crystal & symmetry & case & expt. & theory & cell volume per atom [Å³ per atom] \\
\hline
Hf2Ti3N4 & No. 164 & - & - & r2SCAN+SOC & 11.5 \\
Cr2MoVN4 & P3m1 & +0.8% biaxial strain in the (0001) plane & - & r2SCAN+rVV10 & 8.7 \\
CuBC4N4 & P-43m & +1.2% biaxial strain in the (111) plane & - & DFT-r2SCAN & 15.7 \\
Sr2CaIn2As4 & No. 12 & - & - & DFT-PBEsol & 27.2 \\
Au3In & Pm-3m & - & Au3In (Pmmn): volume 17.98 Å³/atom (diffraction) & r2SCAN-L & 19.0 \\
vanadium aluminum carbide MAX phase & No. 194 & -0.5% biaxial strain in the (10-10) plane & - & DFT-PBEsol & 11.6 \\
ordered IrIn0.5Ga0.5 & No. 123 & - & - & vdW-DF-cx & 15.4 \\
RuCu2 & No. 139 & - & - & DFT-r2SCAN & 12.3 \\